Computed values

## Al5NP4 (space group Imm2), (100) surface, 5.6 Å film
HSE06@PBE results
calculated smallest direct gap: 1.223 eV

## YAlN2 (11-20) surface (space group P3m1, no. 156), 5.2 Å film
DFT-PBE results
calculated smallest direct gap: 1.453 eV

## BaAg2SnS4 (001) surface (space group I222, no. 23), 12.5 Å film
WC results
calculated smallest direct gap: 0.795 eV

## zinc-blende SiGe (110) surface, 4.0 Å film, hydrogen-capped
HSE06@PBE results
calculated smallest direct gap: 2.845 eV

## CdI2-type HfS2, two-dimensional (2D) nanosheet, 1 layer
DFT (LDA) results
calculated smallest direct gap: 1.882 eV

## antimonselite (Sb2Se3)
r²SCAN+D4 results
calculated smallest direct gap: 1.035 eV
observed: smallest direct gap 1.17 eV (orthorhombic, 298 K)

## chalcopyrite CuAlS2 (110) surface, 7.4 Å film
DFT (LDA) results
calculated smallest direct gap: 1.966 eV
observed: bulk CuAlS2 (chalcopyrite, I-42d): band gap 3.5 eV (direct)

## KAlTi2O6 (space group Amm2, no. 38)
DFT-HSE06 results
calculated smallest direct gap: 4.801 eV

## ScGaN2 (11-20) surface (space group R-3m, no. 166), 7.8 Å film
DFT-PBEsol results
calculated smallest direct gap: 0.762 eV

## m-GaTe, two-dimensional (2D) nanosheet, 2 layers
optB88-vdW results
calculated smallest direct gap: 1.032 eV
observed: GaTe (C2/m): band gap 1.67 eV (nanostructure, 4 layers, room-temperature photoluminescence peak)

## beta-Y2Si2O7 (space group C2/m), (110) surface, 10.8 Å film
HSE06@PBE results
calculated smallest direct gap: 5.854 eV

## GeSiO4 (space group Cmmm), (100) surface, 12.3 Å film
HSE06@PBE results
calculated smallest direct gap: 4.465 eV

## tetradymite-type Bi2SeTe2 (space group R-3m, no. 166), two-dimensional (2D) nanosheet, 1 layer
RPBE+D3(BJ) results
calculated smallest direct gap: 1.273 eV
observed: bulk Bi2SeTe2 (kawazulite, rhombohedral tetradymite-type, R-3m): band gap 0.3 eV (single crystal, 295 K, infrared reflectance with Kramers-Kronig analysis)

## NaSbSSe (space group R3m, no. 160)
DFT-r2SCAN results
calculated smallest direct gap: 1.377 eV

## rock-salt AgCl (space group Fm-3m), (001) surface, 5.4 Å film
PBE0@PBE results
calculated smallest direct gap: 4.588 eV
observed: bulk AgCl (Fm-3m): smallest direct gap 5.15 eV

## ZrTiO4 (space group Pmc21), (110) surface, 7.2 Å film
RPBE results
calculated smallest direct gap: 3.313 eV
observed: bulk ZrTiO4 (alloy, Pbcn): band gap 3.65 eV (diffuse reflectance at room temperature)